Simulation summary

Crystal & Space group & experiment & Theory & Remark & Result \\
\hline
B2O20Os14Ta4Th11 & P4/mmm & - & DFT-r2SCAN & - & ρ 13.79 g/cc; energy above the convex hull of competing phases 47 meV per atom; E_coh per atom 8.04 eV atom⁻¹; D(E_F) 0.37 per eV per atom \\
cadmium indium sulfide CdIn2S4 & Fd-3m & volume 22.48 Å³/atom (diffraction) & DFT-r2SCAN & - & cell volume per atom 23 Å^3/atom \\
B3K4N6Nb & Im-3m & - & DFT-r2SCAN & - & ρ 3.17 g/cc; energy above the convex hull of competing phases 399 meV per atom; E_coh per atom 4.61 eV atom⁻¹ \\
yttrium iron cobalt boride YFeCoB2 & I-4m2 & - & DFT-r2SCAN & - & ΔH_f -0.4 eV atom⁻¹ \\
zinc oxide Zn2O & I-4m2 & - & DFT-r2SCAN & - & ΔH_f -0.8 eV atom⁻¹ \\
Li15Mn4O(PO4)3P4 & P-42m & - & DFT-HSE06 & - & calculated band gap 2.0 eV \\
niobium tungsten sulfide NbWS4 & Pmma & - & r2SCAN+rVV10 & - & cell volume per atom 19 Å^3/atom \\
PtIn2Se5 & R-3m & - & r2SCAN+rVV10 & - & cell volume per atom 23 Å^3/atom \\
PtAs2O6 & P-31m & - & DFT-r2SCAN & - & shear modulus G 69 GPa; Young's modulus E 183 GPa \\
zinc rhodium tin oxide ZnRh2SnO6 & Pca2_1 & - & r2SCAN+rVV10 & - & cell volume per atom 11 Å^3/atom \\
Al2Ti3O5 & P21/m & - & r2SCAN+U & - & cell volume per atom 10 Å^3/atom \\
titanium tantalum vanadium nitride Ti2TaVN6 & Cmcm & - & DFT-r2SCAN & - & ΔH_f -1.2 eV atom⁻¹ \\
cesium magnesium fluoride Cs4Mg3F10 & Cmce & - & G0W0 with the Bethe-Salpeter equation (from r2SCAN) & - & calculated optical gap E_opt from G_0W_0 plus the Bethe-Salpeter equation 9.43 eV; lowest direct exciton energy (G0W0+BSE) 9.46 eV; calculated exciton binding energy E_b accounted for in the optical band gap 1.41 eV \\
CuZnVO4 & R3 & - & r2SCAN+U+rVV10 & - & ΔH_f -1.8 eV atom⁻¹ \\
chromium cobalt phosphide Cr2Co4P3 & P-6 & - & DFT-r2SCAN & - & energy above the convex hull of competing phases 24 meV per atom; D(E_F) 0.28 per eV per atom \\
iron scandium titanium oxide FeScTiO5 & P2_1/c & - & r2SCAN+U & - & cell volume per atom 11 Å^3/atom \\
Ba3La4O24SrV8 & P4/mmm & - & DFT-r2SCAN & - & cell volume per atom 12 Å^3/atom \\
indium iridium oxide In2IrO6 & P4_2/mnm & - & DFT-r2SCAN & - & net moment per magnetic atom from an unconstrained noncollinear calculation 0.00 μ_B \\
lanthanum nickel manganese oxide La4NiMn3O12 & R-3 & - & r2SCANh & - & calculated band gap 1.2 eV \\
SrRhAl intermetallic & P4/nmm & - & DFT-r2SCAN & the magnetic order is undecided & maximum atomic magnetic moment μ_max 0.11 μ_B; spontaneous magnetization 0.01 T; spin polarization ratio at the Fermi energy (absolute value) 4 % \\
CdO7Sb2Sr & Imma & - & DFT-HSE06 & - & cell volume per atom 13 Å^3/atom \\
Sr3LaWN5 & P21/c & - & DFT-r2SCAN & - & ΔH_f -1.2 eV atom⁻¹ \\
cubic perovskite CaO3Ti & - & CaO3Ti (Pnma): volume 11.18 Å³/atom (298 K, diffraction) & DFT-r2SCAN & - & cell volume per atom 11 Å^3/atom \\
silver selenide Ag2Se & C2/m & Ag2Se (α, P212121): formation enthalpy -38.7 kJ/mol (298 K, from 1045-1166 K vapour pressures, torsion Knudsen) & DFT-r2SCAN & - & ΔH_f -0.1 eV atom⁻¹ \\